Computed values

In experiments on BP (F-43m), the volume is 11.77 Å³/atom (diffraction). According to PBEsol+D3(BJ), zinc blende BP has an atomic volume of 11 Å^3/atom. According to PET-OMAD-S (machine-learned potential), RuSi (P6_3/mmc) has an atomic volume of 14 Å^3/atom.